Simulation summary

## tetragonal Zn3CoN (P4/mmm, tetragonal), -1% uniaxial strain along [001]
PBEsol results
net magnetization: 0.11 Bohr magnetons per atom

## FeAl (Imma), +1% biaxial strain in the (001) plane
PBEsol results
net magnetization: 0.86 Bohr magnetons per atom

## monoclinic CoNi3Al2 (P2/m, monoclinic)
HISS results
remark: doubtful: it relaxed to a cell whose proportions differ from the given one's by over 8%
net magnetization: 0.61 Bohr magnetons per atom

## L10 NiFe, +0.5% biaxial strain in the (110) plane
vdW-DF2 results
net magnetization: 1.62 Bohr magnetons per atom
experiment: unstrained Fe0.5Ni0.5 (alloy, Fm-3m): saturation moment per atom = 1.65 μB (magnetisation)

## Cs2MoOBr5 (I4mm), +3% biaxial strain in the (001) plane, other dimensions held
r2SCAN results
net magnetization: 0.11 Bohr magnetons per atom

## monoclinic Co3IrNi (Cm, monoclinic)
r2SCAN+rVV10 results
net magnetization: 1.46 Bohr magnetons per atom

## CoPt7 (Fm-3m)
PBEsol+SOC results
remark: doubtful
net magnetization: 0.46 Bohr magnetons per atom

## Cu2Co2PtNi (P4/mmm), +1% biaxial strain in the (001) plane
HSE06 results
net magnetization: 0.95 Bohr magnetons per atom

## orthorhombic TiPdIn (Cmcm, orthorhombic), on the lattice of HfPdIn
r2SCAN results
net magnetization: 0.24 Bohr magnetons per atom

## trigonal BaRhPO6 (P312, trigonal)
PBEsol results
net magnetization: 0.22 Bohr magnetons per atom

## rhombohedral VSnO2 (R-3m, rhombohedral)
PBEsol results
net magnetization: 0.47 Bohr magnetons per atom

## tetragonal Sc2MnAuC (P4/mmm, tetragonal)
optPBE-vdW results
remark: not the ground state
net magnetization: 0.36 Bohr magnetons per atom

## tetragonal TiAu2 (I4/mmm, tetragonal), +2.4% biaxial strain in the (100) plane
PBEsol results
net magnetization: 0.12 Bohr magnetons per atom

## Na2TiCrTe4 (P2/m)
TM results
net magnetization: 0.50 Bohr magnetons per atom

## L12 Fe3Pt
r2SCAN+rVV10 results
net magnetization: 2.32 Bohr magnetons per atom
experiment: saturation moment per atom = 2.2 μB (Cu3Au (L1_2) type, ordered, extrapolated to 0 K, magnetization)

## rhombohedral FrOsF6 (R-3m, rhombohedral), -1% biaxial strain in the (10-10) plane
HSE06 results
net magnetization: 0.38 Bohr magnetons per atom

## rhombohedral VTe2 (R3m, rhombohedral)
mBEEF results
net magnetization: 0.33 Bohr magnetons per atom

## hexagonal BaNi (P6_3/mmc, hexagonal), on the lattice of BaPt
PBEsol results
net magnetization: 0.00 Bohr magnetons per atom

## tetragonal Mg2CoPtCu4 (I4/mmm, tetragonal)
LDA results
remark: not the ground state
net magnetization: 0.10 Bohr magnetons per atom

## L12 CoPt3, +1.5% biaxial strain in the (001) plane
r2SCAN results
net magnetization: 0.78 Bohr magnetons per atom
experiment: unstrained Co0.25Pt0.75 (Pm-3m): saturation moment per atom = 0.61 μB

## tetragonal LaPdMnGe2 (I-4m2, tetragonal), +2% biaxial strain in the (110) plane, other dimensions held
LDA results
net magnetization: 0.75 Bohr magnetons per atom

## tetragonal Ni5Ag (P4/mmm, tetragonal), on the lattice of Pd5Ag
r2SCAN+SOC results
remark: doubtful: a control may not isolate what it is meant to, or may not be quite as described
net magnetization: 0.63 Bohr magnetons per atom

## rhombohedral ZnCrO3 (R-3, rhombohedral)
GAM results
net magnetization: 0.40 Bohr magnetons per atom

## tetragonal K2MoOF5 (I4mm, tetragonal)
PBEsol results
net magnetization: 0.11 Bohr magnetons per atom